First-principles data

Calculations on orthorhombic TiV5Pd3 [Fmm2, #42] with HSEsol yield a calculated band gap of 0.00 eV.
Calculations on orthorhombic Mg2LaPt2 [Fmmm, #69] with HSE06 yield a calculated band gap of 0.00 eV.
Calculations on the (1 1 0) facet of tetragonal ordered SrMg0.5Zn0.5 [P4/mmm, #123] (13.7 Å thick film) with PBEsol yield a calculated band gap of 0.00 eV.
With r2SCAN, we obtain for PtCu [I41/amd] a calculated band gap of 0.00 eV.
With PBEsol+SOC, we obtain for orthorhombic Co2Te2ClBr [Pmm2, #25] a calculated band gap of 0.00 eV.
Calculations on the (1 1 0) facet of tetragonal Sc3Ni2Ga [P4/mmm, #123] (11.2 Å thick film) with LDA yield a calculated band gap of 0.00 eV.
With SG4, we obtain for the (0001) surface of MoZn3 [P63/mmc] (6.6 Å film) a calculated band gap of 0.00 eV.
With HSE06, we obtain for the (001) surface of Ni4ZnO5 [Immm] (7.3 Å film) (remark: not the ground state; doubtful) a calculated band gap of 1.26 eV.
Calculations on the (1 1 0) facet of orthorhombic WNi2 [Immm, #71] (4.2 Å thick film) with r2SCAN yield a calculated band gap of 0.00 eV.
Calculations on tetragonal CaAg4P2 [P42/mnm, #136] with PBEsol yield a calculated band gap of 0.00 eV.
With WC, we obtain for tetragonal NbVNi12In2 [I4/mmm, #139] a calculated band gap of 0.00 eV.
Calculations on the (1 0 0) facet of tetragonal ZrInAl2 [I-4m2, #119] (8.0 Å thick film) with HSE06 yield a calculated band gap of 0.00 eV.
With HSE06, we obtain for monoclinic La2AlInSe4 [Pm, #6] a calculated band gap of 0.51 eV.
With HSE06, we obtain for tetragonal Sr4Ca4SiGe3 [I4mm, #107] a calculated band gap of 0.87 eV.
Calculations on SrThBr6 [Pmma] with HSE06+D3(BJ) yield a calculated band gap of 3.80 eV.
With PBEsol, we obtain for tetragonal CsRbCa2Bi2 [P4mm, #99] a calculated band gap of 1.01 eV.
Calculations on the (10-10) facet of trigonal LiRhSe2 [P-3m1, #164] (16.3 Å thick film) with HSE06 yield a calculated band gap of 0.82 eV.
Calculations on a sheet of PdTeO3 [P21/m] (1 layer) with rVV10 yield a calculated band gap of 0.92 eV.
Calculations on Cu3Sn [I4/mmm] with MS-PBEl yield a calculated band gap of 0.00 eV. When Cu3Sn (Cmcm) is measured, the band gap is 0 eV (metallic, no gap).
Calculations on Al5N3As2 [C2] with PBEsol yield a calculated band gap of 0.84 eV.
With HSE06, we obtain for the (10-11) facet of rhombohedral Nb3N2 [R-3c, #167] (6.5 Å thick film) a calculated band gap of 0.00 eV.
Calculations on the (1 0 0) facet of monoclinic CuAl11 [C2/m, #12] (7.2 Å thick film) with PBEsol yield a calculated band gap of 0.00 eV.
With HISS, we obtain for the (0 1 0) facet of orthorhombic BaPd2Al5 [Immm, #71] (18.3 Å thick film) a calculated band gap of 0.00 eV.
With PBEsol, we obtain for the (1 0 0) facet of tetragonal DyCu2Si2 [I4/mmm, #139] (5.9 Å thick film) a calculated band gap of 0.00 eV.